DFT results

LaNi2Si (Cmcm) by r2SCAN → imaginary part of the interband dielectric function at 0.5 eV 69, imaginary part of the interband dielectric function at 0.75 eV 39, imaginary part of the interband dielectric function at 1 eV 26, imaginary part of the interband dielectric function at 1.25 eV 26, imaginary part of the interband dielectric function at 1.5 eV 19, imaginary part of the interband dielectric function at 2 eV 18
CaSc4Zn5 (P4/mmm) by r2SCAN → electronic density of states at the Fermi level N(E_F) 0.69 per eV per atom
tetragonal calcium stannate (I4/mcm, tetragonal) by r2SCAN → energy above the convex hull 66 meV atom⁻¹, cohesive energy (E_coh) 5.21 eV/atom, density ρ 5.48 g/cm^3, DFT+SOC formation energy -2.429 eV/atom; vs lab value: CaSnO3 (perovskite type, Pnma): density 5.572 g/cm³ (X-ray cell volume)
tetragonal americium oxybromide (P4/nmm, tetragonal) by r2SCAN → volume magnetization μ_0M 1.06 T, degree of spin polarisation at the Fermi energy 100 %
tetragonal Pd15Ga4Bi (P4/mmm, tetragonal) by r2SCAN → ρλ along the worst axis 30.0 ×10⁻¹⁶ Ω m²
Cu5Si (Amm2) by r2SCAN → width of the energy range where the principal components of Re ε differ in sign 0.00 eV, average interband ε₂ between 800 and 2500 nm 44
Mg8Pd2Pt (Immm) by r2SCAN → 4d orbital population per Pd atom (occupied states) 9.7, normalized first moment of the occupied Pd 4d projected density of states about E_F -3.31 eV, 5d orbital population per Pt atom (occupied states) 9.5, normalized first moment of the occupied Pt 5d projected density of states about E_F -3.30 eV
rocksalt thorium monoselenide by HSE06 → calculated electronic band gap 0.00 eV; vs lab value: band gap 0 eV (a metal, no gap)
triclinic Tl3MnCl6 (P-1, triclinic) by r2SCAN+U+rVV10 → energy separation to the next valence band of the same spin 0.02 eV
K2Tl2MnO6 (C2/m) by r2SCAN → electron density-of-states effective mass 0.57 m₀, effective density of states in the conduction band at room temperature 1.1e+19 per cm³, splitting between the lowest CB and the next like-spin CB 0.70 eV, hole effective mass m_p* 4.9 m₀, m_h* (DOS) 5.5 m₀, effective density of states in the valence band at room temperature 3.3e+20 per cm³
PtIn6Ge2O9 (Fm-3m) by r2SCAN → cell volume per atom 14.3 Å³/atom; vs lab value: volume 14.14 Å³/atom (293 K, diffraction)
orthorhombic CsAlGeO4 (Imm2, orthorhombic) by r2SCAN → Al–O nearest-neighbor distance 1.72 Å, Ge–O nearest-neighbor distance 1.72 Å, Cs–O nearest-neighbor distance 3.14 Å
LaPd8Al4 (I4/mmm) by r2SCAN → electronic density of states at the Fermi level N(E_F) 0.44 per eV per atom
SrCuIn2 (Cmcm) by r2SCAN → Sr 4d projected DOS at the Fermi level (states/eV per Sr atom) 0.42, Cu 3d projected DOS at the Fermi level (states/eV per Cu atom) 0.073, In 5s projected DOS at the Fermi level (states/eV per In atom) 0.068, In 5p projected DOS at the Fermi level (states/eV per In atom) 0.36
Hf5IrZn4 (P4/mmm) by r2SCAN → unscreened plasma energy of the conduction electrons 2.82 eV, minimum unscreened ħω_p over polarizations 1.81 eV, energy of the lowest-lying plasmon 16.05 eV, solar absorptance at zero transmittance 44 %, T_lum (film thickness 10 nm) 19 %, width of the energy range where the principal components of Re ε differ in sign 0.00 eV
hexagonal HfV6Sn6 (P6/mmm, hexagonal) by r2SCAN → N(E_F) including spin-orbit coupling 0.40 per eV per atom
orthorhombic Sc5TiIr6 (Immm, orthorhombic) by r2SCAN → 3d orbital population per Sc atom (occupied states) 1.9, normalized first moment of the occupied Sc 3d projected density of states about E_F -3.32 eV, 3d orbital population per Ti atom (occupied states) 2.7, normalized first moment of the occupied Ti 3d projected density of states about E_F -3.28 eV, 5d orbital population per Ir atom (occupied states) 8.1, normalized first moment of the occupied Ir 5d projected density of states about E_F -3.44 eV
monoclinic Ba8Pt4Ag (Cm, monoclinic) by r2SCAN → ρλ along the worst axis 117 ×10⁻¹⁶ Ω m²
CoRuAl2 (P4/mmm) by r2SCAN → cell volume per atom 12.5 Å³/atom
hexagonal CrCoP (P-62m, hexagonal) by r2SCAN → Co–P nearest-neighbor distance 2.21 Å, Cr–P nearest-neighbor distance 2.40 Å
ZnIn2GaSn2 (Ibam), 119Sn Mössbauer spectrum by r2SCAN → δ(Sn) relative to CaSnO3 or SnO2 2.33 mm/s, tin quadrupole splitting Δ -0.31 mm/s, V_zz at the Sn nucleus 3.33 ×10²¹ V/m², asymmetry parameter of the electric field gradient at Sn 0.83
orthorhombic Y6Zn2Sb (Immm, orthorhombic) by r2SCAN → mean Bader effective charge Q_B of Y 1.09 e, mean Bader effective charge Q_B of Zn -2.15 e, mean Bader effective charge Q_B of Sb -2.22 e
Gd2H2IBr3 (P3m1) by r2SCAN+rVV10 → 5d orbital population per Gd atom (occupied states) 1.9, 4f orbital population per Gd atom (occupied states) 7.1, occupied Gd 4f band centre relative to the VBM -4.09 eV, 1s orbital population per H atom (occupied states) 1.2, occupied H 1s band centre relative to the VBM -2.40 eV, 5p orbital population per I atom (occupied states) 5.2
monoclinic NaBi5Nb4O18 (Cm, monoclinic) by r2SCAN → E_f -2.21 eV/atom
cubic Heusler Ni2MnGa by r2SCAN → Ni–Ga nearest-neighbor distance 2.50 Å, Ni–Mn nearest-neighbor distance 2.50 Å
cubic Sr4Ir6O19 (I23, cubic) by r2SCAN → Ir-projected spin moment magnitude from a calculation with spin-orbit coupling 0.37 Bohr magnetons
tetragonal LaNiCuGaSn (P4/nmm, tetragonal) by r2SCAN → plasma energy ħω_p 3.81 eV, rms Fermi velocity ⟨v_F²⟩^(1/2) 4.71 ×10⁵ m/s, ρλ 16.8 ×10⁻¹⁶ Ω m², ħω_p,min 2.74 eV, largest principal plasma frequency 4.25 eV, product of resistivity and electron mean free path along the most favourable axis 13.4 ×10⁻¹⁶ Ω m²
monoclinic NiSeO2 (Pm, monoclinic) by r2SCAN+U → average atomic basin volume of nickel from Bader analysis 9.8 Å3, average atomic basin volume of selenium from Bader analysis 18.8 Å3, average atomic basin volume of oxygen from Bader analysis 12.4 Å3
Rb2Co2PaO6 (Cm) by r2SCAN+U → cell volume per atom 17.6 Å³/atom
cubic CrRuIrGa (F-43m, cubic) by HSE06 → calculated E_g (direct) 0.39 eV
orthorhombic NiUS3 (Pnma, orthorhombic) by r2SCAN → plasma energy ħω_p 0.22 eV, rms Fermi velocity ⟨v_F²⟩^(1/2) 0.99 ×10⁵ m/s, ħω_p,min 0.21 eV, largest principal plasma frequency 0.24 eV, product of resistivity and electron mean free path along the most favourable axis 993 ×10⁻¹⁶ Ω m², degree of transport spin polarisation 67 %
monoclinic RbBa2LaTe4 (P2/m, monoclinic) by r2SCAN+rVV10 → energy above the convex hull 68 meV atom⁻¹, cohesive energy (E_coh) 4.30 eV/atom, density ρ 5.09 g/cm^3, DFT+SOC formation energy -1.855 eV/atom